First-principles data

V2TaNbO8 (space group Immm) (spins ferromagnetic) was studied in r²SCAN, where its DOS near E_F (about ±0.4 eV) equals 0.395 states/eV per atom, its spin polarization around the Fermi energy equals 92.36 % and its maximum local spin moment equals 1.771 Bohr magnetons. Within PBEsol, B3N5Sb2 (space group R3m) (at p = 2.5 GPa) is found to have a ΔV/V_0 of -1.390 %. Within HSE06@PBE, MoSSe (space group P3m1) (ε_biax = +1.5% in the (0001) plane, all other strains zero) is found to have a calculated E_g (direct) of 1.142 eV. AlO4P (space group I-4) (-0.75% biaxial strain parallel to (001)) was studied in GLLB-SC, where its conduction-band effective mass equals 0.60 m_e. MgSe3Zn2 (space group Imm2) (+4.5% strain along [001], no Poisson relaxation) was studied in GLLB-SC, where its hole effective mass (harmonic mean over directions) equals 0.391 m_e. CrO2Ti (space group P-3m1) was studied in PBE (remark: doubtful), where its DOS near E_F (about ±0.2 eV) equals 0.626 states/eV per atom, its spin polarization around the Fermi energy equals 51.93 % and its maximum local spin moment equals 3.258 Bohr magnetons. Ca2Hg3Ge (space group R-3m) was studied in PET-OMat-S (machine-learned potential) (remark: without LO-TO splitting), where its highest Γ-point phonon frequency equals 161 1/cm. Within LDA, VSnSe4 (space group P-3m1) (-1.2% biaxial strain in the (0001) plane) is found to have a magnetization M of 0.2 μ_B/atom. O3ScY (space group P63/mmc) (uniaxial [1-100] strain of +0.8%) was studied in PBEsol, where its calculated E_g equals 3.2 eV. In the lab, O3ScY (phase not stated) shows a band gap of 5.8 eV (film, co-sputtered on Ge). Within PBEsol, ordered SrHf0.5Zr0.5O3 (space group P4/mmm) is found to have a conduction-band effective mass of 0.48 m_e. Within PBEsol, wurtzite AlN (space group P63mc) (+1.12% shear strain between [1-100] and [0001]) (remark: without LO-TO splitting) is found to have a highest Γ-point phonon frequency of 715 1/cm. In experiments on AlN (F-43m), the highest zone-centre phonon is 646 cm⁻¹ (film, infrared spectroscopic ellipsometry). Within PBEsol, Ge6Si5Sn (space group C2) (-2% biaxial strain parallel to (010)) is found to have a maximum distance from Si to its first-shell neighbors of 2.414 Å and a strain perpendicular to the (010) plane of 1.560 %.